- alpha-nitrogen (Pa-3, no. 205), external pressure of 2 GPa: DD-RSH-CAM calculated minimum direct energy gap 14.40 eV; vs experimental value: N2 (Pa-3): optical gap 8.5 eV (film, 6 K, VUV absorption)
- Nb2Mn (I4/mcm): HSE06 hybrid DFT net magnetic moment μ 0.55 μB/atom
- Zr2ZnN (R-3m, no. 166): PET-OMat-S (machine-learned potential) bulk modulus B 117 GPa
- Al2PBi (I-42d, no. 122), under uniaxial strain of +3% in the [001] direction: HSE06 hybrid DFT calculated bandgap energy 1.59 eV
- Bi3InS6 (R3m, no. 160), under biaxial strain of +4.5% in the (0001) plane, other dimensions fixed: r²SCAN+D3(BJ) wavenumber of the lowest-lying optical phonon at the Brillouin zone centre (negative if imaginary) 11.17 cm⁻¹
- SrB2PtO6 (R-3, no. 148), (11-20) in-plane biaxial strain of +3%: DFT (PBEsol) E_strained − E_unstrained 12.07 meV atom⁻¹, mean in-plane normal stress in the tension-positive convention 5.533 GPa
- Fe2BiSbO8 (Immm, no. 71), under uniaxial strain of +2.4% in the [100] direction: r²SCAN+rVV10 net magnetic moment μ 0.00 μB/atom
- K4Sr4AsPBi2 (I4mm, no. 107): MACE-MPA-0+D3(BJ) (machine-learned potential) cell volume per atom 38.2 Å^3/atom